DFT results

[r2SCAN+rVV10] K2Pb2S3 (I213): computed electronic band gap = 1.9 eV
[r2SCAN+rVV10] BaGa2SnSe6 (C2/c): cell volume per atom = 27 Å^3/atom
[r2SCAN, by a search for non-collinear orders] NbFeB (P-62m): net moment μ_net with unconstrained spin directions = 0.00 μB per formula unit
[r2SCAN+U] VSiO3(PO4) (P1): mass per unit volume = 3.32 g/cm^3, energy relative to competing phases = 111 meV per atom
[DFT (r2SCAN)] beta-hafnium molybdate (C2/c): E_form = -2.5 eV atom⁻¹
[DFT (r2SCAN)] Lu7Ru2Te2 (Imm2): site magnetic moment (max.) = 0.18 Bohr magnetons, spontaneous magnetization = 0.04 T, magnitude of the spin polarisation P at the Fermi energy = 16 %, magnetic energy difference ΔE = E_other − E_FM (lowest-energy other order) = 0.0 meV per magnetic atom
[r2SCAN+U] Mn2TaO6 (Cmmm): site magnetic moment (max.) = 3.46 Bohr magnetons, spontaneous magnetization = 0.86 T, magnitude of the spin polarisation P at the Fermi energy = 100 %, magnetic energy difference ΔE = E_other − E_FM (lowest-energy other order) = 10 meV per magnetic atom
[DFT (r2SCAN)] MgBeS2 (I-42d): magnetic moment = 0.0 Bohr magnetons per atom
[DFT (r2SCAN)] Fe3Cr8S16 (P-4m2): E_form = -0.9 eV atom⁻¹
[r2SCAN+U] smithsonite (zinc carbonate) (R-3c): cell volume per atom = 9 Å^3/atom; vs lab value: volume 9.39 Å³/atom (diffraction)
[DFT (PBE)] LiCrSe2 (Fd-3m): site magnetic moment (max.) = 2.87 Bohr magnetons, spontaneous magnetization = 0.47 T, magnetic energy difference ΔE = E_other − E_FM (lowest-energy other order) = 7 meV per magnetic atom
[PBEsol+DMFT at 600 K, paramagnetic] Ba2Co2As2Cl (I4/mmm), double counting: following, kelvin: 600: energy gap from paramagnetic DMFT = 0.0 eV, DFT+DMFT mass enhancement factor = 1.5, Sommerfeld coefficient γ per formula unit from DMFT = 29.9 mJ/(mol K²), largest persistent on-site moment along one axis in the paramagnetic DMFT solution = 0.4 Bohr magnetons, maximum DMFT instantaneous local moment √⟨m_z²⟩ = 1.42 Bohr magnetons